Simulation summary

PBEsol run on Nb2WAl [No. 225] finished: mean atomic volume = 16.5 Å³/atom
r²SCAN-L run on LiYTe2 [No. 166] finished: mean atomic volume = 28.6 Å³/atom
PBEsol run on Cd3Zn3SeTe5 [No. 156], at 2 gigapascals finished: mean atomic volume = 28.8 Å³/atom
r²SCANh run on NiO [R-3m], -1% uniaxial strain along [1-100] finished: mean atomic volume = 9.0 Å³/atom; vs experiment: unstrained NiO (Fm-3m): volume = 9.11 Å³/atom (diffraction)
optB86b-vdW run on LuAlSi [Cmcm] finished: mean atomic volume = 18.4 Å³/atom
r2SCAN run on In3Li [Pm-3m] finished: mean atomic volume = 22.9 Å³/atom
PBEsol run on SrZnC2O6 [No. 148], biaxial ε_∥ = +1.5%, (10-10) plane finished: mean atomic volume = 11.7 Å³/atom
r2SCAN run on LaYMo2N6 [No. 6], uniaxial strain ∥ [001]: +2.4% finished: mean atomic volume = 16.3 Å³/atom
revTPSS run on HfAgZn [No. 129] finished: mean atomic volume = 17.2 Å³/atom
r2SCAN run on InSn3C3N [No. 6] finished: mean atomic volume = 15.9 Å³/atom
PBEsol run on Ti6BSb2 [No. 189] finished: mean atomic volume = 16.2 Å³/atom
PBEsol run on AlInWO6 [No. 149], biaxial ε_∥ = +1%, (10-10) plane finished: mean atomic volume = 10.6 Å³/atom